Calculations on the (010) surface plane of Ca2ZrO4 [Pbca, No. 61] with r2SCAN meta-GGA yield a surface energy of 1.14 J/m².

With r2SCAN+rVV10, quasi-harmonic to first order, we obtain for Li2MgCl4 [Fd-3m, No. 227] a mean linear thermal expansion at 300 K by r2SCAN of 27.8 10⁻⁶/K, a mean Grüneisen parameter at 300 K by r2SCAN of 1.51 and a thermal pressure coefficient at 300 K by r2SCAN of 2.82 MPa/K.

Calculations on phenakite (beryllium orthosilicate) with DD-r2SCANH yield a calculated band gap of 10.11 eV. In experiments on it, the band gap is 8.5 eV (single crystal, 300 K, estimate from VUV reflection and luminescence excitation spectra).

Calculations on SrCaTeSe [R3m, No. 160] with HSE06 hybrid DFT yield a calculated band gap of 2.38 eV.

Calculations on NaTi3Ru3AlBi [I-4m2, No. 119] with r2SCAN meta-GGA yield a formation energy of -0.68 eV per atom.

With r2SCAN meta-GGA, we obtain for the (001) surface of CsSeH [Pnna] a semilocal ionisation energy of 4.38 eV and a semilocal electron affinity of 0.94 eV.

Calculations on Be4BO4N [R3m, No. 160] with HSE06+D3 yield a formation energy of -2.52 eV per atom.

Calculations on K2Si2O5 (dipotassium disilicate) [Cmme, No. 67] with r2SCAN meta-GGA yield a net magnetic moment of 0.00 μB per atom.

With HSE06 hybrid DFT, we obtain for NaTaMoO6 [C2/c, No. 15] a calculated band gap of 3.51 eV.

With HSE06 hybrid DFT, we obtain for Lu3NbO7 [C2221, No. 20] a calculated least direct gap of 4.47 eV and a calculated band gap with spin-orbit coupling of 4.26 eV. Experimentally, Lu3NbO7 (alloy, Fm-3m) has a band gap of 3.8 eV (absorption edge in optical transmission).

Calculations on Sr2Bi3FeO12 [P-1] with r2SCAN meta-GGA yield a shear modulus of 58 GPa and a Young's modulus of 149 GPa.

Calculations on Mg2Hg2TeSe3 [C2] with r2SCAN+rVV10 yield a density of 5.84 g/cm³, an energy above competing phases of 81 meV/atom and a cohesive energy of 2.73 eV/atom.

Calculations on Sc2W3O12 (scandium tungstate) [Ia-3d, No. 230] with HSE06 hybrid DFT yield a calculated least direct gap of 5.79 eV.

With r2SCAN meta-GGA, we obtain for the (011) surface of Be10AlCl3F20 [C2] a surface energy of 0.25 J/m².

Calculations on CuHgI3 [C2221, No. 20] with r2SCAN+rVV10 yield a density of 6.23 g/cm³, an energy above competing phases of 7 meV/atom and a cohesive energy of 2.12 eV/atom.

With r2SCAN+rVV10, we obtain for the (213) surface plane of In4PbBi3 [I4/mcm, No. 140] a surface energy of 0.49 J/m².

With r2SCAN+rVV10, we obtain for PdAuBi3 [Pm, No. 6] a shear modulus of 14 GPa and a Young's modulus of 38 GPa.

With HSE06 hybrid DFT, we obtain for Li2Mo3Se4 [R-3] a calculated least direct gap of 2.10 eV and a calculated band gap with spin-orbit coupling of 2.02 eV.

Calculations on RbSr3Cu11CoO16 [Cm, No. 8] with HSE06 hybrid DFT yield a net magnetic moment of 0.09 μB per atom.

With r2SCAN meta-GGA, we obtain for Mn2RuAg [P4/nmm, No. 129] a formation energy of -0.08 eV per atom.

Calculations on PbSnI6 [P-3m1, No. 164] with r2SCAN+rVV10 yield a net magnetic moment of 0.00 μB per atom.

With r2SCAN meta-GGA, we obtain for ScSeS [C2/m, No. 12] a formation energy of -1.64 eV per atom.

With RPBE, we obtain for the (001) surface plane of Eu4MgC3P2 [C2, No. 5] an adsorption energy of N by RPBE of -0.25 eV.

Calculations on Sc2V2O7 [Fd-3m, No. 227] with r2SCAN+U yield a bulk modulus of 223 GPa.